DFT results

At the PBEsol level, Ti₃Mo₃Al₂ in R32, #155 shows a ΔHf of -0.27 eV/atom.
According to PBEsol, Li₄Zn₄PN₃ in P-43m, #215 has a ΔHf of -0.31 eV/atom.
At the PET-OMAD-S (machine-learned potential) level, Sc2YN3 in I4/mmm shows a ΔHf of -1.96 eV/atom.
According to vdW-DF-C09, beta-sodium azide (initial space group R3m) has a ΔHf of -0.40 eV/atom. In the lab, it shows a formation enthalpy of 22 kJ/mol (298 K).
According to PBEsol, Hf₂TiCN₂ in P-3m1, #164 has a ΔHf of -1.59 eV/atom.
At the LDA level, PtCoO2 in R-3m (remark: doubtful: it includes the strain energy of another functional's geometry) shows a ΔHf of -1.12 eV/atom.
According to vdW-DF-cx, Nb₂TaRu₃ in P4/mmm, #123 has a ΔHf of -0.23 eV/atom.
At the PBE level, B2 ScPt in Pm-3m shows a ΔHf of -1.21 eV/atom. Measurements on it find a formation enthalpy of -209.6 kJ/mol.
According to PBE, TiW2 in I4/mmm has a ΔHf of -0.04 eV/atom.
At the PET-OMat-S (machine-learned potential) level, YAg₂B₂C in I4/mmm, #139 shows a ΔHf of -0.06 eV/atom.
At the PBE level, Au2SnIn in P3m1 (remark: doubtful: it includes the strain energy of another functional's geometry) shows a ΔHf of 0.00 eV/atom.
According to PW91, Li₂F in P-3m1, #164 has a ΔHf of -1.90 eV/atom.
At the r2SCAN level, Nb3MoN4 in P-6m2 shows a ΔHf of -1.03 eV/atom.
At the PET-OMAD-S (machine-learned potential) level, Al4SbAs3 in I-42m shows a ΔHf of -0.34 eV/atom.
According to r2SCAN, ordered Ge₀.₅Si₀.₅C in P-4m2, #115 has a ΔHf of -0.02 eV/atom.
At the MS2 level, Heusler TiCu₂In (remark: doubtful: it includes the strain energy of another functional's geometry) shows a ΔHf of -0.17 eV/atom.
At the r2SCAN level, LaSc₃As₄ in Pm-3m, #221 (remark: doubtful: it includes the strain energy of another functional's geometry) shows a ΔHf of -1.52 eV/atom.
At the PBEsol level, Mg₃S₂ in R32, #155 shows a ΔHf of -0.69 eV/atom.
According to PBEsol, Heusler TaNi₂Ga has a ΔHf of -0.39 eV/atom.
At the LDA level, MgCu₂Ge in Fm-3m, #225 shows a ΔHf of -0.05 eV/atom.
According to r2SCAN, Mo2PtCu in P4mm has a ΔHf of 0.02 eV/atom.
At the PBE level, AlB2-type titanium diboride in P6/mmm, #191 shows a ΔHf of -1.06 eV/atom. Experimentally, it has a formation enthalpy of -305 kJ/mol (hexagonal).
At the PBEsol level, BaSr3Cl8 in Pm-3m shows a ΔHf of -2.57 eV/atom.
At the MACE-MPA-0 (machine-learned potential) level, BeCdSSe in P3m1, #156 shows a ΔHf of -0.58 eV/atom.
According to rSCAN, LiSbTe₂ in R-3m, #166 has a ΔHf of -0.50 eV/atom.
At the PBE level, ordered Sc₀.₅In₀.₅N in P-4m2, #115 shows a ΔHf of -0.75 eV/atom.
At the PBE level, hexagonal rhenium diboride in P6₃/mmc, #194 shows a ΔHf of -0.43 eV/atom.
At the PET-OMAD-S (machine-learned potential) level, CsSn in Cmcm shows a ΔHf of -0.25 eV/atom.
According to r2SCAN, TiMoN in I-4m2, #119 has a ΔHf of -0.91 eV/atom.
According to PBEsol, Sn2Si in I41/amd has a ΔHf of 0.15 eV/atom.
At the r²SCAN+rVV10 level, B2NAs in P-4m2 shows a ΔHf of -0.01 eV/atom.
According to PBEsol, α-magnesium antimonide has a ΔHf of -0.37 eV/atom. When it is measured, the formation enthalpy is -68.1 kcal/mol, or -0.591 eV/atom.